Fe8 Pt1 [I4/mmm, tetragonal] by vdW-DF2 (remark: doubtful: it includes the strain energy of another functional's geometry) → heat of formation 0.06 eV atom⁻¹
Ag2 Cd1 S3 Si1 Te1 [Cm, monoclinic] by TM (remark: doubtful: it includes the strain energy of another functional's geometry) → heat of formation -0.32 eV atom⁻¹
niobium(IV) oxide [Pnma, orthorhombic] by HSE06 (remark: doubtful: it includes the strain energy of another functional's geometry) → heat of formation -2.46 eV atom⁻¹; vs experimental value: NbO2 (I41/a): formation enthalpy -2.75 eV/atom (298 K, thermochemical tables)
ordered Sc₂LiAl₁.₅Ga₀.₅ [Amm2, orthorhombic] by r2SCAN+rVV10 → heat of formation -0.32 eV atom⁻¹
ordered Sn₀.₇₅Si₀.₇₅Ge₀.₅C [Cm, monoclinic] by LDA (remark: doubtful: it includes the strain energy of another functional's geometry) → heat of formation 0.54 eV atom⁻¹
Ca3 Hf1 N6 Sn2 [C2/m, monoclinic] by MS0 → heat of formation -0.84 eV atom⁻¹
At1 F1 Pb1 [P4/nmm, tetragonal] by HSE06 (remark: doubtful: it includes the strain energy of another functional's geometry) → heat of formation -1.66 eV atom⁻¹
Pb4 S3 Se2 Sr1 [Immm, orthorhombic] by PBEsol → heat of formation -0.85 eV atom⁻¹
Al3 Ga4 N7 [R3m, rhombohedral] by PET-OMat-S (machine-learned potential) → heat of formation -0.91 eV atom⁻¹
Ti3W5O16 [P1] by TM (remark: doubtful: it includes the strain energy of another functional's geometry) → heat of formation -2.20 eV atom⁻¹
NaLi3H4Se4 [P2] by PET-OMAD-S (machine-learned potential) → heat of formation -0.62 eV atom⁻¹
Cr2Se2ClI [Pmm2] by r2SCAN+rVV10 → heat of formation -1.01 eV atom⁻¹
Pb2 S1 Se1 Sn1 Te1 [Cm, monoclinic] by HSE06 → heat of formation -0.45 eV atom⁻¹
Al3 In3 N1 P5 [P3m1, trigonal] by HSE06 → heat of formation -0.38 eV atom⁻¹
ordered Ag₄Al₀.₅Ga₂.₅ [Pm, monoclinic] by r2SCAN → heat of formation 0.03 eV atom⁻¹
Pt3PdSe8 [R-3m], sheet, 1 layer by HSE06+D3(BJ) (remark: doubtful: it includes the strain energy of another functional's geometry) → heat of formation -0.22 eV atom⁻¹
Ba2 Mg1 Sn6 [P3̄m1, trigonal] by MACE-MPA-0 (machine-learned potential) → heat of formation -0.44 eV atom⁻¹
S4 V1 W1 [Pmma, orthorhombic], freestanding sheet, 1 layer by r2SCAN+D3(BJ) → heat of formation -0.92 eV atom⁻¹
Co1 Fe1 Ni3 Pt3 [C2/m, monoclinic] by r2SCAN → heat of formation -0.18 eV atom⁻¹
Ba5 Cd6 [P6̄m2, hexagonal] by PET-OMat-S (machine-learned potential) → heat of formation -0.27 eV atom⁻¹
Au5 Cu3 [P4/mmm, tetragonal] by PBEsol → heat of formation -0.05 eV atom⁻¹
Br2 Cl2 Cu1 In1 Tl1 [Cmcm, orthorhombic] by HSE06 (remark: doubtful: it includes the strain energy of another functional's geometry) → heat of formation -0.69 eV atom⁻¹
Ir1 La3 Pt2 [C2/m, monoclinic] by HSE06 (remark: doubtful: it includes the strain energy of another functional's geometry) → heat of formation -1.13 eV atom⁻¹
La4SnPbGe4 [P4/m] by MS-PBEl → heat of formation -0.84 eV atom⁻¹
Mo1 Ni14 V1 [Imm2, orthorhombic] by N12 (remark: doubtful: it includes the strain energy of another functional's geometry) → heat of formation -0.06 eV atom⁻¹
Nb1 S4 Te2 W2 [Cm, monoclinic] by BEEF-vdW (remark: doubtful: it includes the strain energy of another functional's geometry) → heat of formation -0.64 eV atom⁻¹
In4TeS3 [Pm] by r2SCAN → heat of formation -0.61 eV atom⁻¹
WRhPtNi [I-4m2] by PBEsol → heat of formation -0.28 eV atom⁻¹
NbNi [P4/mmm] by LDA (remark: doubtful: it includes the strain energy of another functional's geometry) → heat of formation -0.17 eV atom⁻¹; vs experimental value: Nb6.5Ni6.5 (alloy, R-3m): formation enthalpy -293.8 kJ/mol (calorimetry)
C3 Ge2 Si4 Sn1 [Imm2, orthorhombic], freestanding sheet, 1 layer by PET-OMat-S (machine-learned potential) (remark: doubtful: it includes the strain energy of another functional's geometry) → heat of formation 0.25 eV atom⁻¹
BaCu2P4 [Fddd] by PBEsol → heat of formation -0.54 eV atom⁻¹
Sn2TiO4 [P42/mbc] by HSE06 → heat of formation -2.07 eV atom⁻¹